DFT results

When GeIr2O7 (P42/mnm) is calculated with r2SCAN+rVV10, the E_f is -1.11 eV per atom.
We ran r2SCAN on GaMoO2 (P2/m) and found that its E_f is -1.55 eV per atom.
We ran r2SCAN on Hf3Ti4Fe16Cu (P-43m) and found that its magnetic moment is 1.16 μB per atom.
When MnTiO4 (Cmmm) is calculated with r2SCAN+U, the magnetic moment is 0.00 μB per atom.
When TaNb2O8 (C2/m) is calculated with r2SCAN, the bulk elastic modulus is 175 GPa.
Experimentally, CuScO2 (R-3m) has a volume of 12.75 Å³/atom (diffraction). We ran r2SCANh on delafossite CuScO2 (R-3m) and found that its mean atomic volume is 12.7 Å3/atom.
When InVO3 (P2/c) is calculated with r2SCAN+U, the E_f is -2.18 eV per atom.
When Nd2Pd3Sb4 (Pmma) is calculated with r2SCAN+rVV10, the E_f is -0.90 eV per atom.
We ran r2SCAN+rVV10 on Te4SO4 (P-1) (NSP calculation) and found that its E_f is -0.72 eV per atom.
When Co3RhPt2 (R32) is calculated with r2SCAN, the ρ is 14.15 g cm⁻³, the E_hull (compound itself excluded from the hull) is 55 meV atom⁻¹, the atomisation energy per atom is 5.22 eV per atom and the DOS at E_F is 0.80 per eV per atom.
When Zr3BN5 (P-6) is calculated with r2SCAN, the ρ is 5.09 g cm⁻³, the E_hull (compound itself excluded from the hull) is 431 meV atom⁻¹ and the atomisation energy per atom is 6.53 eV per atom.
We ran r2SCAN+rVV10 on IrP2O5 (P1) and found that its ρ is 5.73 g cm⁻³, its E_hull (compound itself excluded from the hull) is 92 meV atom⁻¹, its atomisation energy per atom is 5.42 eV per atom and its DOS at E_F is 0.11 per eV per atom.
We ran r2SCAN on the (20-1) surface plane of Li2Mn2GaTe5 (P21) and found that its E_surf is 0.30 J/m².
When the (111) surface plane of CuAs2 (P21/c) is calculated with r2SCAN, the E_surf is 0.57 J/m².
When Cd2Ru2O7 (Fd-3m) is calculated with r2SCAN, the E_hull (compound itself excluded from the hull) is -99 meV atom⁻¹.
We ran r2SCAN+rVV10 on LaCu3O2(CO3) (Pcca) and found that its E_f is -1.64 eV per atom.